Calculations on Zr3CN2 (P-3m1) (+2% biaxial strain in the (0001) plane) with PBEsol yield a volume of 12.5 Å³/atom. With r²SCAN, we obtain for Pb2HfNbO6 (R3m) (9 GPa) (remark: doubtful: it includes the strain energy of another functional's geometry) an enthalpy relative to the P4/mmm structure of 7.99 meV/atom. Calculations on BaSO3 (P2_1/m) with r²SCAN yield a computed band gap of 4.84 eV. Calculations on CdZnGa4O8 (F-43m) with MACE-MPA-0+D3(BJ) (machine-learned potential) yield a longitudinal speed of sound in a polycrystal of 6.282 km/s, a transverse speed of sound in a polycrystal of 3.112 km/s and an elastic Debye temperature of 465.6 K. Calculations on WMo3N2 (C2/m) with LDA yield a lattice constant a of 9.084 Å, a lattice constant b of 4.193 Å, a lattice constant c of 8.326 Å, a density of 11.77 g/cm³, a mean distance to the nearest neighbour of 2.088 Å and a β of the conventional cell of 117.3 °. With PET-OMat-S (machine-learned potential), we obtain for GaAl2P2N (Imm2) a bulk modulus of 100 GPa. Calculations on SnGeS2Te2 (Pm) with PBE+D3(BJ) yield a lattice constant a of 5.911 Å, a lattice constant b of 3.824 Å, a lattice constant c of 6.701 Å, a density of 5.642 g/cm³, a mean distance to the nearest neighbour of 2.659 Å and a β of the conventional cell of 97.13 °. With MACE-MPA-0 (machine-learned potential), we obtain for MgZn3O4 (P3m1) (under biaxial strain of +1% in the (11-20) plane) a volume of 12.5 Å³/atom. With r²SCAN, we obtain for MgZnO2 (R-3m) (uniaxial strain ε = -1.5% along [0001]) an energy relative to the unstrained cell of 2.055 meV/atom and a uniaxial stress, positive in tension of -4.518 GPa. Calculations on NbTiN2 (P4/mmm) (-2% biaxial strain in the (100) plane) with PBEsol yield a volume of 9.7 Å³/atom. With MACE-MPA-0 (machine-learned potential), we obtain for K3TaNb2O9 (Cm) a shear modulus (Hill average) of 37.24 GPa, a Young's modulus (Hill average) of 99.67 GPa, a Poisson's ratio (Hill average) of 0.338, a longitudinal speed of sound in a polycrystal of 5.442 km/s, a transverse speed of sound in a polycrystal of 2.690 km/s and an elastic Debye temperature of 377.5 K. Calculations on NiAl (R-3m) with PBE yield a volume of 12.6 Å³/atom. In the lab, NiAl (Pm-3m) shows a volume of 11.96 Å³/atom (diffraction). Calculations on A15 Ta3Au ((001) biaxial strain, ε∥ = +1.5%, ε⊥ = 0) with EAM (force field) yield an energy relative to the unstrained cell of 10.84 meV/atom and a mean in-plane stress, positive in tension of 5.987 GPa. Calculations on h-BN (ε = +1.6% along [1-100], all other strain components zero) with GFN1-xTB (tight binding) (remark: doubtful) yield a hole mass (harmonic mean over directions) of 1.270 m_e. Calculations on ScTaO4 (P-4m2) (4 GPa) with CHGNet 0.3.0 (machine-learned potential) yield a volume of 10.6 Å³/atom. With r²SCAN, we obtain for V3GeTe5Se (Fmm2) (remark: doubtful: it includes the strain energy of another functional's geometry) a formation energy of -0.28 eV/atom. With PET-OMAD-S (machine-learned potential), we obtain for Hf3ZrTi2N6 (Pm) (under biaxial strain of +1.5% in the (001) plane) a volume of 11.0 Å³/atom. With PET-OMat-S (machine-learned potential), we obtain for YAl2N3 (P21/m) a formation energy of -1.25 eV/atom. With LDA, we obtain for Pb2Si4C5Ge (P3m1) a density of states within about 0.4 eV of the Fermi level of 0.148 states/eV per atom. Calculations on Ag3CuIn8 (C222) with PET-MAD-S 1.6 (machine-learned potential) yield a shear modulus (Hill average) of 14.05 GPa, a Young's modulus (Hill average) of 39.02 GPa, a Poisson's ratio (Hill average) of 0.389, a longitudinal speed of sound in a polycrystal of 3.053 km/s, a transverse speed of sound in a polycrystal of 1.300 km/s and an elastic Debye temperature of 156.8 K. Calculations on Sr2HfPbO6 (P4/mmm) with PBE (remark: doubtful) yield a hole mass (harmonic mean over directions) of 0.583 m_e. Calculations on Mg2Zn5O7 (R3m) with rigid-ion Morse (force field) (remark: without LO-TO splitting) yield a highest zone-center phonon frequency of 712 cm-1. Calculations on MnCdC2O6 (R-3) with PBEsol (remark: without LO-TO splitting) yield a highest zone-center phonon frequency of 1390 cm-1. Calculations on LiNiO2 (C2/m) with MACE-MPA-0 (machine-learned potential) yield an energy relative to the R-3m structure of -7.21 meV/atom.